[DFT-r2SCAN] CeNiP (space group P63/mmc): formation energy per atom = -1.28 eV/atom
[self-consistent phonons (a learned potential corrected by r2SCAN, on DFT's structure as the potential relaxed it when warm)] CsAlSiO4 (space group F-43m, No. 216), temperature: 300: static frequency of the softest supercell mode at room temperature from SCPH with an r2SCAN-corrected MLIP = 60 cm^-1, static frequency of the softest cell-doubling mode at room temperature (SCPH, r2SCAN-corrected potential) = 60 cm^-1, static frequency of the lowest Γ-point optical phonon at room temperature from SCPH with an r2SCAN-corrected potential = 114 cm^-1, lowest optical phonon frequency at q = 0 in the static limit, if the mode is polar, at room temperature from SCPH with a machine-learned potential corrected to r2SCAN = 114 cm^-1, anharmonicity score σ^A at room temperature from SCPH using an r2SCAN-corrected MLIP = 0.19, equilibrium volume at room temperature (SCPH, r2SCAN-corrected MLIP) = 16.84 Å³/atom [observed: CsAlSiO4 (Pna21): volume 16.22 Å³/atom (diffraction)]
[DFT-r2SCAN] CsRbHfCl6 (space group P3m1, No. 156): volumetric mass density = 3.73 g/cm^3, formation energy ΔEcp relative to the most competing phases = 13 meV atom⁻¹, cohesive energy (E_coh) = 4.04 eV/atom
[DFT-r2SCAN] Ba3Ga3SbSi2O14 (space group P321, No. 150): mean atomic volume = 14.2 Å³/atom
[DFT-r2SCAN] CaCuZn4 (space group P-6m2, No. 187): spectral width of the hyperbolic region = 0.00 eV, chroma C* = 7, CIE L* = 82, a* (+ red, − green) = 1, yellowness (b*) = 7, minimum principal-axis plasma energy ħω_p,min = 5.80 eV
[DFT-r2SCAN] stannite-type CuMn2InSe4 (space group I-42m): volumetric mass density = 5.08 g/cm^3, formation energy ΔEcp relative to the most competing phases = 5 meV atom⁻¹, cohesive energy (E_coh) = 3.60 eV/atom
[evGW0] KLiZnS2 (space group P3m1): calculated VBM–CBM gap = 3.94 eV
[isotropic Eliashberg theory in r2SCAN] LaRu2In2B (space group P4/mmm, No. 123): r2SCAN superconducting transition temperature from isotropic Eliashberg theory = 0.0 K
[DFT (LDA)] BaHgAs (space group P-6m2, No. 187): mean atomic volume = 28.1 Å³/atom
[DFT-r2SCAN] LiNiH3 (space group Cmmm, No. 65): net spin moment = 0.00 μ_B/atom
[phonons alone in r2SCAN, at 300 K] TaSb (space group P-6m2, No. 187): electron MFP at room temperature from r²SCAN = 34.5 nm
[DFT-r2SCAN] K3HTe (space group Pm-3m, No. 221): mh* along the heaviest direction = 1.51 m_e, energy separation to the next band at the valence band maximum = 0.00 eV, minimum interband spacing to the next-higher band over near-edge electron states = 0.00 eV, minimum energy spacing between the highest and second-highest valence bands near the band edge = 0.00 eV, hole Fermi surface complexity factor = 6.1